First-principles data

| Formula | Symmetry | Case | lab value | Method | Result |
|---|---|---|---|---|---|
| tetragonal HfGeS₄ | I4₁/a, No. 88 | - | - | DFT-HSE06 | theoretical smallest direct gap 1.454 eV |
| monoclinic Sc₂TaNbO₈ | C2, No. 5 | - | - | DFT-r2SCAN | theoretical band gap E_g 3.80 eV |
| tetragonal LuSc₃In₄ | I4/mmm, No. 139 | - | - | optPBE-vdW | theoretical band gap E_g 0.00 eV |
| orthorhombic CdHgZnTe₃ | Pmm2, No. 25 | - | - | DFT-PBEsol | atomic volume 32.0 Å^3/atom |
| Ga2AlPSb2 | P3m1 | - | - | DFT-HSE06 | atomic volume 26.1 Å^3/atom |
| rhombohedral Ba₂IrCu | R3m, No. 160 | ε_biax = +1.5% in the (0001) plane, all other strains zero | - | DFT-r2SCAN | mean nearest-neighbour distance 2.913 angstrom; minimum first-shell distance around Cu 2.572 angstrom; largest Cu–ligand distance in the first coordination shell 2.572 angstrom |
| rhombohedral Y₂SbTe | R3m, No. 160 | - | - | LDA (VWN) | DOS near E_F (about ±0.2 eV) 0.637 states/eV per atom; mean Fermi velocity ⟨v_F⟩ 3.325 10⁵ m/s |
| rhombohedral LaCo₂Si | R3̄m, No. 166 | - | - | DFT-PBEsol | lowest q = 0 optical phonon frequency ν_opt (minus sign if imaginary) 83.37 cm⁻¹ |
| monoclinic RbLiZnS₂ | C2/c, No. 15 | +4.5% biaxial strain parallel to (100) | - | DFT-HSE06 | theoretical smallest direct gap 3.498 eV |
| rhombohedral InGaAl₂N₄ | R3m, No. 160 | -2.4% biaxial strain parallel to (0001) | - | SCAN+rVV10 | atomic volume 11.4 Å^3/atom |
| Hf2Co | I4/mcm | - | - | DFT-r2SCAN | lowest q = 0 optical phonon frequency ν_opt (minus sign if imaginary) 75.30 cm⁻¹ |
| post-perovskite MgGeO₃ | Cmcm, No. 63 | uniaxially strained by +0.75% along [010] | unstrained MgGeO3 (Pbca): optical gap = 5.68 eV (polycrystal, 295 K, diffuse reflectance) | r2SCAN50 | theoretical smallest direct gap 8.324 eV |
| tetragonal Ba₃SiO₅ | I4/mcm, No. 140 | - | volume = 16.62 Å³/atom (diffraction) | DFT-r2SCAN | atomic volume 16.7 Å^3/atom |
| monoclinic Y₃LuGa₂B₂ | Cm, No. 8 | - | - | DFT-PBEsol | atomic volume 19.2 Å^3/atom |
| tetragonal TiTaGe | P4/nmm, No. 129 | - | - | DFT-r2SCAN | atomic volume 16.1 Å^3/atom |
| BaSrI2Cl2 | R3m | - | - | DFT-r2SCAN | formation enthalpy -2.44 eV atom⁻¹ |